DFT results

crystal	space group	system	functional	remark	theoretical band gap [eV]	expt.
AgAlSe2 (silver aluminum diselenide)	P-4m2, #115	+3% (001) biaxial strain, out-of-plane dimension fixed	HSEsol	-	1.5	unstrained AgAlSe2 (chalcopyrite, I-42d): band gap = 2.55 eV
Sr2GeO4 (strontium orthogermanate)	Fddd, #70	+1.6% [100] uniaxial strain, lateral dimensions fixed	HSE06	-	5.1	-
Zr4Se2TeS5	Cm	-	evGW0@r2SCAN	-	1.1	-
BaPt2Sb2	I4/mmm	-	HSE06	-	0.0	BaPt2Sb2 (CaBe2Ge2 type, P4/nmm): band gap = 0 eV (a metal, no gap)
hafnium zirconium titanium arsenide (Hf6ZrTiAs2)	P4/mmm, #123	-	HSE06	-	0.0	-
C17H15NS4	P1	-	rVV10	doubtful: the cell isn't fully relaxed	0.8	-
niobium molybdenum oxide (Nb2MoO8)	C2/m, #12	at the lattice parameters of V2MoO8	r2SCAN	-	0.2	-
sodium copper lanthanum phosphide (NaCu2LaP2)	P-3m1, #164	-	vdW-DF2	-	0.0	-
chromium manganese aluminum boride (CrMn2AlB4)	Pmmm, #47	-	PBEsol	-	0.0	-
TaNO	C2/m, #12	[100]–[010] shear strain: +2.25%	r2SCAN	-	2.6	unstrained TaNO (C2/m): optical gap = 2.15 eV (roughly, at an unstated temperature)
Ni12AlBi3	P4/mmm	-	HSEsol	-	0.0	-
NbSe2 (niobium diselenide)	P63mc, #186	-	r2SCAN+D3(BJ)	-	0.0	NbSe2 (P63/mmc): band gap = 0 eV (a metal, no gap)
titanium molybdenum tantalum carbide (TiMoTaC3)	P3m1, #156	pressure: 16 GPa	HSE06	-	0.0	-
Sc2SnGeO5	P3m1, #156	-	HSE06	-	0.5	-
Ru-Ni-Al compound Ru2NiAl2	I4mm, #107	uniaxial strain ∥ [001]: -2.4%	LAK	-	0.0	-
Mn-Fe-Pt compound MnFe4Pt3	Pmm2, #25	at the lattice parameters of MnFe4Ni3	HSE06	doubtful: it relaxed to a cell whose proportions differ from the given one's by over 8%	0.0	-
C10H8I2N2Pt	C2/c, #15	-	r2SCAN+D3(BJ)	-	1.8	-
gadolinium copper aluminum germanide (GdCuAl4Ge2)	R-3m, #166	-	HSE06	-	0.0	-
Nb-Fe-Ni compound Nb2FeNi9	P4/mmm, #123	at the lattice parameters of Zr2FeNi9	HISS	-	0.0	-
zirconium aluminum nitride (Zr3AlN)	Cmcm, #63	uniaxial strain ∥ [010]: +2%	PBEsol	-	0.0	-
double perovskite strontium yttrium tantalate	-	pressure: 8 GPa	GLLB-SC	-	6.9	Sr2YTaO6 (P21/c) at ambient pressure: optical gap = 4.7 eV (at room temperature, from the onset of optical absorption)
HfSTe	P-6m2	on the lattice of ReSTe	rev-vdW-DF2	-	0.0	-
BiGaO3	P4mm	-	rev-vdW-DF2	-	1.9	-
paramelaconite (Cu4O3)	-	under biaxial strain of -2.4% in the (110) plane	PBEsol	-	0.0	Cu4O3 (I41/amd): band gap = 1.5 eV (film, optical absorption)
HfZr2GeO8	I4/mmm, #139	-	evGW0@r2SCAN	-	0.9	-
Au-Zn-Ga compound AuZn2Ga	P4/mmm, #123	-	HSE06	-	0.0	-
potassium strontium arsenide (KSrAs)	P4/nmm, #129	at the lattice parameters of KSrSb	DD-RSH-CAM	-	1.2	-
NbAuMg	P63/mmc	-	SCAN	-	0.0	-
Ti-Co-Cu compound TiCoCu	I4mm, #107	+2.4% (001) biaxial strain, out-of-plane dimension fixed	PBEsol	-	0.0	-
C38-type manganese aluminum germanide	-	+1% [100] uniaxial strain, lateral dimensions fixed	PBEsol+DMFT	-	0.0	unstrained MnAlGe (P4/nmm): band gap = 0 eV (metallic, no gap)
InAu2Al2P5	C2221	-	HSE12s	-	0.0	-
Li2SiTeO6	R3, #146	-	mBEEF	-	4.3	-